When PtMoS4 [P-6m2, #187] is calculated with rev-vdW-DF2, the enthalpy of formation is -0.45 eV per atom.

When AlInSb2 [P-6m2, #187] is calculated with DFT-PBEsol, the enthalpy of formation is 0.16 eV per atom.

When ReTiS4 [P-6m2, #187] is calculated with rev-vdW-DF2, the enthalpy of formation is -0.88 eV per atom.

We ran MACE-MPA-0 (machine-learned potential) on Na2SeO [P31m, #157] and found that its enthalpy of formation is -1.06 eV per atom.

We ran DFT-r2SCAN on ScLa2O2 [I4/mmm, #139] (remark: doubtful: a missing or small moment may come from starting with too little spin, or none) and found that its enthalpy of formation is -2.22 eV per atom.

We ran DFT-PBE on VNb2Hf2C5 [R3m, #160] (remark: doubtful: it includes the strain energy of another functional's geometry) and found that its enthalpy of formation is -0.70 eV per atom.

When Zr2Sr2O3Te3 [Pmmm, #47] is calculated with DFT-PBE, the enthalpy of formation is -1.75 eV per atom.

We ran RPBE on hexagonal TaB2 (remark: doubtful: it includes the strain energy of another functional's geometry) and found that its enthalpy of formation is -0.62 eV per atom. In the lab, TaB2 (P6/mmm) shows a formation enthalpy of -50.2 kcal/mol, or -0.726 eV/atom.

When Ga5CuSe8 [P-42m, #111] is calculated with DFT-r2SCAN (remark: doubtful: it includes the strain energy of another functional's geometry), the enthalpy of formation is -0.66 eV per atom.

We ran DFT-PBE on SnSiO4 [C2] and found that its enthalpy of formation is -2.04 eV per atom.

We ran DFT-PBEsol on Ir3RuO8 [R-3, #148] and found that its enthalpy of formation is -0.90 eV per atom.

When Sn2S3Se [P3m1, #156] is calculated with PBE+D3(BJ), the enthalpy of formation is -0.50 eV per atom.

When TaLi7O6 [R3, #146] is calculated with DFT-PBEsol, the enthalpy of formation is -2.27 eV per atom.

When Pd2CaBaSi2 [Pmm2, #25] is calculated with PET-MAD-S 1.6 (machine-learned potential), the enthalpy of formation is -0.71 eV per atom.

We ran MACE-MPA-0 (machine-learned potential) on GaIn2P3 [Cm, #8] (Cm order) and found that its enthalpy of formation is -0.28 eV per atom.

When HfZrN2 [P4mm] is calculated with DFT-PBE (remark: doubtful: it includes the strain energy of another functional's geometry), the enthalpy of formation is -1.95 eV per atom.

We ran DFT-PBE on HfZr [R-3m] and found that its enthalpy of formation is 0.06 eV per atom.

We ran vdW-DF2 on a two-dimensional (2D) nanosheet of SnHfSe4 (remark: doubtful: it includes the strain energy of another functional's geometry) and found that its enthalpy of formation is -0.63 eV per atom.

We ran rSCAN on purple plague (AuAl2) [Fm-3m, #225] and found that its enthalpy of formation is -0.48 eV per atom. Measurements on it find a formation enthalpy of -30.2 kcal/mol (298 K).

We ran PBE+D3(BJ) on 6R-TaS2 [R3m, #160] (started as R3m (form 2)) and found that its enthalpy of formation is -1.17 eV per atom. Measurements on TaS2 (hexagonal) find a formation enthalpy of -354 kJ/mol (298 K).

When SnPbCs4Se6 [Cm, #8] is calculated with DFT (LDA), the enthalpy of formation is -0.93 eV per atom.

When γ-Si3N4 [Fd-3m] is calculated with DFT-PBE (remark: doubtful: it includes the strain energy of another functional's geometry), the enthalpy of formation is -0.95 eV per atom. Measurements on Si3N4 (Fd-3m) find a formation enthalpy of -776 kJ/mol (powder, oxide melt drop solution calorimetry).

We ran r²SCAN+rVV10 on Re3WO12 [Pmm2, #25] (remark: doubtful: it includes the strain energy of another functional's geometry) and found that its enthalpy of formation is -1.72 eV per atom.

When YGe2TaO8 [I-4m2, #119] is calculated with r²SCAN+rVV10 (remark: doubtful: it includes the strain energy of another functional's geometry), the enthalpy of formation is -2.66 eV per atom.

When Ti2CTe2 [I4/mmm] is calculated with DFT (LDA), the enthalpy of formation is -0.47 eV per atom.

When HfTi3Si2Ge2 [Pmm2] is calculated with DFT-PBE, the enthalpy of formation is -0.45 eV per atom.

We ran SCAN on WAs [I41md] (remark: doubtful: it includes the strain energy of another functional's geometry) and found that its enthalpy of formation is 0.23 eV per atom.

When NiPtIr2Si4 [Pm, #6] is calculated with DFT-PBE, the enthalpy of formation is -0.64 eV per atom.

We ran DFT-r2SCAN on cubic TaBiBa2O6 [Fm-3m, #225] (remark: doubtful: it includes the strain energy of another functional's geometry) and found that its enthalpy of formation is -2.77 eV per atom.

We ran PET-OMat-S (machine-learned potential) on SnGe6SeTe6 [Cm] and found that its enthalpy of formation is -0.14 eV per atom.

We ran DFT-PBE on Co6Ho2As5 [I4/mmm, #139] and found that its enthalpy of formation is -0.55 eV per atom.

We ran DFT-PBEsol on Sb5Al2P2As5 [R3m] and found that its enthalpy of formation is 0.09 eV per atom.